First-principles data

At the r2SCAN level, Hf2TiSiC4 in P3m1 (P3m1 order with 30% unlike pairs) shows a volume per atom of 13.8 Å^3/atom.
According to PBEsol, rhombohedral NaScAg2Cl6 in R3 (1.5 GPa) has a volume per atom of 22.2 Å^3/atom.
At the PET-OMat-S+D3(BJ) (machine-learned potential) level, orthorhombic Zn5STe4 in Imm2 shows a volume per atom of 26.2 Å^3/atom.
According to PBEsol, tetragonal Mn2Ni2PdCu in P4/mmm has a volume per atom of 12.2 Å^3/atom.
At the r2SCAN level, SrTiIrAl in F-43m shows a volume per atom of 18.2 Å^3/atom.
At the r2SCAN level, wolframite-type MnMoO4 in P2/c (biaxially strained by -1.5% in the (001) plane) shows a volume per atom of 11.0 Å^3/atom. Experimentally, unstrained MnMoO4 (C2/m) has a volume of 14.23 Å³/atom (diffraction).
According to PBEsol, tetragonal SrLaAlO4 in I4mm has a volume per atom of 12.5 Å^3/atom.
At the SevenNet-l3i5 (machine-learned potential) level, monoclinic Fe10SnPb in C2/m (remark: doubtful: it relaxed to a cell whose proportions differ from the given one's by over 8%) shows a volume per atom of 13.4 Å^3/atom.
At the revPBE0 level, LiLa2TaO6 in P21/c shows a volume per atom of 13.2 Å^3/atom.
According to PET-OMAD-S (machine-learned potential), trigonal BAl2N2As in P3m1 has a volume per atom of 11.7 Å^3/atom.
At the r2SCAN level, orthorhombic Nb11Ta in Cmmm (6 GPa) shows a volume per atom of 17.5 Å^3/atom.
At the PBEsol level, A15 Cr3Pt in Pm-3n (10 GPa) shows a volume per atom of 11.9 Å^3/atom. In experiments on Cr3Pt (Pm-3n) at ambient pressure, the volume is 13.03 Å³/atom (diffraction).
According to r2SCAN-L, cubic Co2Si in Fm-3m has a volume per atom of 12.0 Å^3/atom. Measurements on Co2Si (Pnma) find a volume of 10.89 Å³/atom (diffraction).
At the PBEsol level, TlSe-type InGaSe2 in I4/mcm (1 GPa) shows a volume per atom of 23.8 Å^3/atom.
According to LDA, trigonal Hf4Si2CN in P-3m1 has a volume per atom of 14.5 Å^3/atom.
According to r2SCAN, orthorhombic Mg2Lu3In in Cmmm has a volume per atom of 25.1 Å^3/atom.
According to PBEsol, cubic Li2CdMg in F-43m has a volume per atom of 18.8 Å^3/atom.
According to HISS, trigonal SrCd3Au4 in P3m1 has a volume per atom of 23.1 Å^3/atom.
According to MACE-MPA-0 (machine-learned potential), L12 AuCu3 in Pm-3m has a volume per atom of 13.6 Å^3/atom. Experimentally, AuCu3 (Pm-3m) has a volume of 13.08 Å³/atom (diffraction).
According to PET-OMAD-S+D3(BJ) (machine-learned potential), triclinic HgGaBr4 in P-1 (biaxially strained by +1.5% in the (001) plane) has a volume per atom of 29.1 Å^3/atom.
According to r2SCAN, Ag2ScTlS4 in I-4 has a volume per atom of 24.9 Å^3/atom.
At the PBEsol level, tetragonal CaAgGa3 in I-4m2 shows a volume per atom of 19.4 Å^3/atom.
According to PBEsol, rhombohedral MoTiCSi in R3m (3 GPa) has a volume per atom of 12.6 Å^3/atom.
At the GAM level, orthorhombic Ba2CuO3 in Immm shows a volume per atom of 18.1 Å^3/atom.